{"compound": "Sr3WO6", "space_group": "R-3", "system": "(0001) surface", "method": "r2SCAN+rVV10", "remark": "may be polar", "surface formation energy [J/m2]": 1.6}
{"compound": "Rb2SeCl4", "space_group": "I4/mmm", "method": "DFT (r2SCAN)", "magnetization M [Bohr magnetons per atom]": 0.0}
{"compound": "Na2CuO2", "space_group": "Immm", "method": "DFT (r2SCAN)", "volumetric mass density [g/cm³]": 3.64, "formation energy ΔE_cp relative to the most competing phases [meV/atom]": 25, "cohesive energy of the solid [eV atom⁻¹]": 3.57}
{"compound": "SrSi6N8", "space_group": "Imm2", "method": "hybrid DFT (HSE06)", "theoretical band gap E_g [eV]": 4.5, "experiment": "band gap 3.6 eV (powder, diffuse reflectance edge)"}
{"compound": "MnP-type iridium monosilicide", "space_group": "Pnma", "method": "r2SCAN+rVV10", "magnetization M [Bohr magnetons per atom]": 0.0}
{"compound": "fluorite-type rhodium dihydride", "method": "DFT (r2SCAN)", "shear modulus G [GPa]": 38, "Young's modulus of elasticity [GPa]": 107}
{"compound": "BiAl53N54", "space_group": "R3", "method": "hybrid DFT (HSE06)", "theoretical band gap E_g [eV]": 3.2}
{"compound": "zinc silicate-II", "system": "neutral vacant oxygen site", "method": "DFT (r2SCAN)", "change in net magnetic moment per vacancy [μB]": 0.00}
{"compound": "Bi2Ge2Se5", "space_group": "P-3m1", "method": "DFT (r2SCAN)", "heat of formation [eV atom⁻¹]": -0.3}
{"compound": "Ag2ZnSiTeS3", "space_group": "Cm", "method": "DD-r2SCANH with spin-orbit coupling", "theoretical band gap E_g [eV]": 1.9}
{"compound": "Nb2GaC MAX phase", "space_group": "P63/mmc", "system": "(0001) surface", "method": "DFT (r2SCAN)", "non-dissociative N2 adsorption energy with the r2SCAN functional [eV]": -2.17}
{"compound": "La2TiO5", "space_group": "Pnma", "method": "DFT (r2SCAN)", "static dielectric constant ε_0": 34}
{"compound": "TiNb3O6", "space_group": "R-3", "method": "DFT (r2SCAN)", "volumetric mass density [g/cm³]": 5.37, "formation energy ΔE_cp relative to the most competing phases [meV/atom]": -53, "cohesive energy of the solid [eV atom⁻¹]": 6.89}
{"compound": "Ca2Sn3O8", "space_group": "C2/m", "method": "r2SCAN, averaged at 300 K, over all directions", "average hole effective mass [mₑ]": 6.52}
{"compound": "Gd7ScNb8O32", "space_group": "C2", "method": "DFT (r2SCAN)", "heat of formation [eV atom⁻¹]": -3.4}
{"compound": "CaY2O4", "space_group": "Fd-3m", "method": "DFT (r2SCAN)", "volumetric mass density [g/cm³]": 4.23, "formation energy ΔE_cp relative to the most competing phases [meV/atom]": 56, "cohesive energy of the solid [eV atom⁻¹]": 6.72}